Calculated properties

- triclinic AgPd₁₄CsBS₂ [P1]: DFT (r2SCAN) mean atomic volume 18.1 A^3/atom
- tetragonal Sn₅Zr₂Te₂ [I4/mmm]: DFT (r2SCAN) mean atomic volume 26.7 A^3/atom
- trigonal Cs₂Ge₃Te₄ [P3̄]: r2SCAN+rVV10 mean atomic volume 39.2 A^3/atom
- rhombohedral Cd₂OHSCl [R3̄m]: HSE06+D3 mean atomic volume 16.5 A^3/atom
- rhombohedral ordered Zr₂W₁.₅Mo₁.₅Re [R3̄m]: DFT (r2SCAN) mean atomic volume 18.1 A^3/atom
- YPd5As [P4/mmm]: DFT (r2SCAN) mean atomic volume 16.9 A^3/atom
- rhombohedral cadmium hydroxychloride [R3̄m]: r2SCAN+rVV10 mean atomic volume 15.4 A^3/atom; vs experimental value: Cd(OH)Cl (P63mc): volume 14.87 Å³/atom (diffraction)
- orthorhombic NiCoSi [Pnma]: DFT (r2SCAN) mean atomic volume 10.5 A^3/atom
- trigonal Bi₄Sn₃Th₈Sr₄Sb₅ [P3m1]: r2SCAN+rVV10 mean atomic volume 34.6 A^3/atom
- triclinic UIn₇Bi₇Ba₁₆RaO₄₈ [P1]: r2SCANh mean atomic volume 15.5 A^3/atom
- cubic V₂TiO₇ [Pa3̄]: DFT (r2SCAN) mean atomic volume 15.7 A^3/atom
- BSe [C2/m]: HSE06+D3 mean atomic volume 15.8 A^3/atom